First-principles data

1. Li2NbOsN6 (R-3): GGA-PBEsol volume 11.7 Å³/atom
2. MgSiO3 (Cm), at p = 5 GPa: rigid-ion Morse (force field) volume 9.7 Å³/atom; vs experiment: MgSiO3 (Pbca) at ambient pressure: volume = 10.41 Å³/atom (diffraction)
3. ordered W0.25Mo0.75Se2 (Pmm2), biaxially strained by -0.75% in the (010) plane: r2SCAN+rVV10 volume 20.5 Å³/atom
4. InGa2N3 (P6_3mc), ε_[11-20] = +1%, uniaxial: GFN1-xTB (tight binding) volume 14.3 Å³/atom
5. W6RhPt (P4/mmm): MACE-MPA-0 (machine-learned potential) volume 15.6 Å³/atom
6. TiP (Fm-3m): MACE-MPA-0 (machine-learned potential) volume 15.0 Å³/atom
7. AlB3N4 (Imm2), at p = 1 GPa: PBEsol+D3(BJ) volume 9.0 Å³/atom
8. cubic CdS (F-43m): PBE+D3(BJ) volume 25.1 Å³/atom; vs experiment: volume = 24.81 Å³/atom (diffraction)
9. Cu2NiSn (F-43m): r2SCAN meta-GGA volume 13.5 Å³/atom; vs experiment: Cu2NiSn (Fm-3m): volume = 13.26 Å³/atom (diffraction)
10. CeRuPO (P4/nmm), at p = 10 GPa: MACE-MPA-0 (machine-learned potential) volume 15.0 Å³/atom
11. MgZnO2 (P4/mmm), +2% uniaxial strain along [100]: PET-OMAD-S (machine-learned potential) volume 9.7 Å³/atom
12. tetrataenite (FeNi): GGA-PBEsol volume 10.9 Å³/atom; vs experiment: volume = 11.49 Å³/atom (diffraction)
13. Nb2Se5 (I4/mmm), at 3 GPa: GGA-PBE volume 37.0 Å³/atom
14. Ru4Co3Ni (P4/mmm): MACE-MPA-0 (machine-learned potential) volume 12.5 Å³/atom
15. InAl2As3 (I-4m2): PET-MAD-S 1.6+D3(BJ) (machine-learned potential) volume 24.3 Å³/atom
16. CsCl-type LaHg (Pm-3m): PET-MAD-S 1.6 (machine-learned potential) volume 29.7 Å³/atom; vs experiment: volume = 28.25 Å³/atom (diffraction)